First-principles data

Calculations on HgRuZr2 [P4/mmm] with PET-MAD-S 1.6 (machine-learned potential) yield a minimum optical phonon frequency ω_min at the Γ point (imaginary modes negative) of 69.05 1/cm.
Calculations on Sc2S3 [R-3] (P = 1 GPa) with r2SCAN yield a low-frequency dielectric constant of 18.3.
Calculations on InKSe2 [I-4m2] (same cell size and shape as KInS2) with TPSS yield a computed lowest direct band-gap energy E_dir of 1.480 eV. In the lab, InKSe2 (C2/c) shows an optical gap of 2.71 eV (at an unstated temperature, from a Tauc plot of absorption, on a film).
With HSE06, we obtain for Ta3Si [Pm-3m] a computed VBM–CBM gap of 0.00 eV. In experiments on Ta3Si (A15, Pm-3n), the band gap is 0 eV (a metal, no gap).
Calculations on BS [Fmm2] with r2SCAN+D3(BJ) yield a mean atomic volume of 13.8 Å3/atom.
Calculations on CdBa4 [P-1] with optB88-vdW yield a computed VBM–CBM gap of 0.00 eV.
Calculations on Al3Ir2 [P-3m1] with MACE-MPA-0 (machine-learned potential) (remark: without LO-TO splitting) yield a highest optical phonon frequency at Γ of 340 1/cm.
Calculations on Mg6PtGa2 [P-62m] with PET-OMat-S (machine-learned potential) yield a bulk modulus of 54 GPa.
Calculations on ordered K0.5Na0.5PbBr3 [R3] with r2SCAN yield a minimum optical phonon frequency ω_min at the Γ point (imaginary modes negative) of 38.68 1/cm, an average high-frequency dielectric constant of 3.806, a n_avg (long-wavelength limit, mean over directions) of 1.951 and a birefringence Δn (ne − no) of 0.015.
With HSE06, we obtain for RhAgNa2Cl6 [R3] a minimum optical phonon frequency ω_min at the Γ point (imaginary modes negative) of 38.63 1/cm.
With MS0, we obtain for Cr3N2 [R-3m] a mean atomic volume of 8.7 Å3/atom.
Calculations on Ni2LaBaAs2 [P-3m1] with AM05 yield a N(E) within ~0.2 eV of EF of 0.593 states/eV per atom.
With MACE-MPA-0 (machine-learned potential), we obtain for Bi2Sc6SbS3 [C2/m] (uniaxial strain ∥ [010]: -0.8%) an energy difference ΔE with respect to the unstrained lattice of 0.322 meV/atom and a σ_uniaxial (tensile > 0) of -0.590 GPa.
With HSE06, we obtain for SnNb2 [Cmmm] (same cell size and shape as Hf2Sn) (remark: without LO-TO splitting) a highest optical phonon frequency at Γ of 194 1/cm.
Calculations on VCdInBr6 [P312] with PBEsol yield a N(E) within ~0.2 eV of EF of 0.647 states/eV per atom, a spin polarization around the Fermi energy of 99.86 %, a GH of 7.14 GPa, a Young's modulus E in the Hill approximation of 18.89 GPa, a c11 of 39.51 GPa and a c12 of 22.13 GPa.
Calculations on SnO2 [C2/m] with PBEsol (remark: doubtful) yield an average high-frequency dielectric constant of 4.351 and a n_avg (long-wavelength limit, mean over directions) of 2.086. In the lab, SnO2 (P42/mnm) shows a refractive index of 2 (mean index). In the lab, SnO2 (rutile, P42/mnm) shows an electronic permittivity of 4 (directional average).
With PBEsol, we obtain for LiCsSe [P-6m2] a computed lowest direct band-gap energy E_dir of 2.119 eV.
Calculations on Ca3GeN3 [R-3] with PBEsol yield a bulk modulus of 80 GPa.
With PBEsol, we obtain for TiBa3S4O [R3m] (remark: without LO-TO splitting) a highest optical phonon frequency at Γ of 762 1/cm.
With HSE06, we obtain for GaZnTi6 [Pm-3] a bulk modulus of 121 GPa.
With MACE-MPA-0+D3(BJ) (machine-learned potential), we obtain for CaO4Br2 [Ccce] an enthalpy of formation of -1.10 eV/atom.
Calculations on Li3PSe4 [Pmn2_1] (P = 6 GPa) with r2SCAN yield a minimum optical phonon frequency ω_min at the Γ point (imaginary modes negative) of 25.55 1/cm, an average high-frequency dielectric constant of 5.102 and a n_avg (long-wavelength limit, mean over directions) of 2.259.
With PBEsol+DMFT, we obtain for Pt2NbCd [P4/mmm] a largest persistent d-electron local moment in the paramagnet of 0.118 μB, a largest instantaneous d-shell moment m_inst of 1.725 μB and a mass enhancement factor of 1.072.
Calculations on Be4Te3Se [Amm2] with r2SCAN+D3(BJ)-ATM yield an enthalpy of formation of -0.47 eV/atom.